Q: What does optB88-vdW give for monoclinic Zr2SOH2Br2 (Pm) (remark: doubtful: it includes the strain energy of another functional's geometry)?
A: The formation energy is -1.8 eV/atom.

Experiment gives Ru2B3 (P63/mmc) a volume of 9.36 Å³/atom (diffraction).
Task: estimate the HSE06 result for Ru2B3 (P63/mmc).
Answer: volume 9 Å^3/atom